Q: What does DFT (PBEsol) give for ScNbO4 (P-4m2) (at 8 GPa)?
A: The calculated lowest direct band-gap energy E$_{dir}$ is 2.178 eV.
In the lab, ScNbO4 (monoclinic wolframite-type, P2/c) at ambient pressure shows a band gap of 4.8 eV (powder, UV-vis diffuse reflectance).

Q: What does DFT (PBEsol) give for V$_{3}$CrO$_{8}$ (No. 65)?
A: The atomic volume is 10 A^3/atom.

Q: What does r2SCAN meta-GGA give for ScCo$_{4}$Si (No. 187)?
A: The net spin moment is 0.9 μB per atom.

Task: estimate the MACE-MPA-0 (machine-learned potential) result for Mg2CdZnO4 (I4/mmm).
Answer: compression modulus 144 GPa